Computed values

When RuNbO4 (Cmmm) is calculated with SevenNet-0 (machine-learned potential), the V/N is 12 Å^3/atom.
We ran MACE-MPA-0 (machine-learned potential) on CoFe (R-3m) and found that its V/N is 12 Å^3/atom. In experiments on CoFe (Pm-3m), the volume is 11.66 Å³/atom (diffraction).